With r2SCAN, we obtain for orthorhombic CuS in Cmcm (axes labelled in order of increasing length, a to c) a lattice constant a of 3.756 Å, a lattice constant b of 6.556 Å and a lattice constant c of 16.316 Å. As measured, it has a = 3.763, b = 6.568, c = 16.225 Å (8 K, diffraction, on the paper's own axes).
With r2SCAN, we obtain for AlN (wurtzite), Ga content 8.33% and Lu content 8.33% of cation sites (no applied stress, one SQS realization with cell contents Al40Ga4Lu4N48) (remark: not checked against measurements) a lattice constant a of 3.163 Å and a lattice constant c of 5.047 Å.
Calculations on halite-type Al0.83Sc0.17N with lanthanum replacing 2.08% of the host cations (no applied stress, one SQS realization with cell contents Al39Sc8LaN48) with r2SCAN (remark: not checked against measurements) yield a lattice constant a of 4.173 Å.
Calculations on polar orthorhombic (Pca21) ZrO2 with Sn on 6.25% of the cation sites (no applied stress, one SQS realization with cell contents Zr30Sn2O64) with HSE06 (remark: not checked against measurements) yield a lattice constant a of 5.285 Å, a lattice constant b of 5.053 Å and a lattice constant c of 5.086 Å.
Calculations on 4H-Ag with r2SCAN yield a lattice constant a of 2.901 Å and a lattice constant c of 9.504 Å. In the lab, it shows a = 2.886, c = 10 Å (diffraction).
Calculations on Mg/Ti co-doped rocksalt AlN with 25% Mg and 25% Ti on the cation sites (no applied stress, one SQS realization with cell contents Al24Mg12Ti12N48) with r2SCAN+rVV10 (remark: not checked against measurements) yield a lattice constant a of 4.158 Å.
Calculations on GaN (wurtzite), Ca content 25% and Ge content 25% of cation sites (no applied stress, one SQS realization with cell contents Ga24Ca12Ge12N48) with r2SCAN (remark: not checked against measurements) yield a lattice constant a of 3.331 Å and a lattice constant c of 5.291 Å.
Calculations on h-BN-like Al0.75Sc0.25N with 8.33% La substitution on the cation sublattice, layers constrained to be planar (film constrained in plane to the (0001) net of the wurtzite phase, equibiaxial strain -1%, alloy modeled by one Al32Sc12La4N48 SQS) with r2SCAN+rVV10 (remark: not checked against measurements) yield a lattice constant a of 3.259 Å and a lattice constant c of 4.795 Å.
With PBEsol, we obtain for wurtzite-type ZnO ((0001) film, εxx = εyy = +3%) (remark: not checked against measurements) a lattice constant a of 3.326 Å and a lattice constant c of 5.047 Å.
With r2SCAN, we obtain for h-BN-like GaN with 33.3% In substitution on the cation sublattice, layers constrained to be planar (film constrained in plane to the (0001) net of the wurtzite phase, equibiaxial strain +3%, alloy modeled by one Ga32In16N48 SQS) (remark: not checked against measurements) a lattice constant a of 3.403 Å and a lattice constant c of 4.981 Å.
Calculations on a rutile TiO2 supercell (8 formula units) with 1 Hf substituting for Ti ((110) thin film, -2% in-plane biaxial strain, C2/m structure, parent rutile axes a ≤ b) with LDA (remark: not checked against measurements; for one orientation of the dopants) yield a lattice constant a of 4.564 Å, a lattice constant b of 4.564 Å, a lattice constant c of 2.896 Å, a volume per formula unit of 30.15 Å³ and a largest deviation of a cell angle from 90° of 1.3 degrees.
With LDA, we obtain for halite-type AlN with lutetium replacing 41.7% of the host cations (no applied stress, one SQS realization with cell contents Al28Lu20N48) (remark: not checked against measurements) a lattice constant a of 4.355 Å.
Calculations on the 180° domain wall on the (10-10) plane in wurtzite Al0.750Lu0.250N (inversion boundary IDB* with zigzag structure, one sample of random alloy disorder on 216 sites) with r2SCAN+rVV10 yield a lattice constant a (of a single domain) of 3.264 Å and a lattice constant c (of a single domain) of 5.065 Å.
Calculations on AlN (wurtzite), Zn content 16.7% and Ti content 16.7% of cation sites (film orientation (0001), +2% biaxial strain, Al32Zn8Ti8N48 simulation cell, one quasi-random structure) with PBEsol (remark: not checked against measurements) yield a lattice constant a of 3.232 Å and a lattice constant c of 4.934 Å.
With r2SCAN, we obtain for wurtzite AlN with Zn on 12.5% of the cation sites and W on 4.17% of the cation sites (stress-free, one quasi-random Al40Zn6W2N48 cell) (remark: not checked against measurements) a lattice constant a of 3.146 Å and a lattice constant c of 5.022 Å.
Calculations on polar orthorhombic (Pca21) Hf0.5Zr0.5O2 with Ce on 6.25% of the cation sites (film orientation (001), -1% biaxial strain, Hf15Zr15Ce2O64 simulation cell, one quasi-random structure) with r2SCAN (remark: not checked against measurements) yield a lattice constant a of 5.233 Å, a lattice constant b of 5.028 Å and a lattice constant c of 5.140 Å.
With LDA, we obtain for calcium and zirconium co-doped zinc blende GaN, 16.7 at.% Ca and 16.7 at.% Zr on the cation sublattice (no applied stress, one SQS realization with cell contents Ga32Ca8Zr8N48) (remark: not checked against measurements) a lattice constant a of 4.648 Å.
With PBEsol, we obtain for oxygen-deficient Al-doped rutile TiO2 (2 Ti-site Al and 1 O vacancy in 8 f.u.) (lowest-energy config. found, (110) film strained to match IrO2, s.g. Cm, ideal rutile axes a ≤ b) (remark: not checked against measurements) a lattice constant a of 4.454 Å, a lattice constant b of 4.454 Å, a lattice constant c of 3.155 Å, a volume per formula unit of 31.28 Å³ and a largest deviation of a cell angle from 90° of 1.4 degrees.
Calculations on polar o-HfO2 with 6.25% of the cations replaced by La and 1.56% of the O sites left vacant as compensation (film orientation (111), -1% biaxial strain, Hf30La2O63 simulation cell, one quasi-random structure) with LDA (remark: not checked against measurements) yield a lattice constant a of 5.186 Å, a lattice constant b of 4.985 Å and a lattice constant c of 5.035 Å.
Calculations on w-Ga0.75Sc0.25N:B with B at 2.08% of cation sites (no applied stress, one SQS realization with cell contents Ga35Sc12BN48) with r2SCAN+rVV10 (remark: not checked against measurements) yield a lattice constant a of 3.256 Å and a lattice constant c of 5.164 Å.
Calculations on polar orthorhombic ZrO2 containing Ce on 6.25% of the cation sites in a planar arrangement, adjacent cation planes normal to the b axis being filled in turn (no external stress, supercell composition Zr30Ce2O64) with HSE06 (remark: not checked against measurements) yield a lattice constant a of 5.287 Å, a lattice constant b of 5.082 Å and a lattice constant c of 5.107 Å.
With PBEsol, we obtain for rock salt AlN with Sc on 27.1% of the cation sites (stress-free, one quasi-random Al35Sc13N48 cell) a lattice constant a of 4.181 Å.
With LDA, we obtain for GaN (wurtzite), Zn content 8.33% and Zr content 8.33% of cation sites (film orientation (0001), -2% biaxial strain, Ga40Zn4Zr4N48 simulation cell, one quasi-random structure) (remark: not checked against measurements) a lattice constant a of 3.133 Å and a lattice constant c of 5.225 Å.
With r2SCAN, we obtain for hexagonal TaSi2 a lattice constant a of 4.7767 Å and a lattice constant c of 6.5566 Å. When TaSi2 (P6222) is measured, a = 4.783, c = 6.565 Å (hexagonal).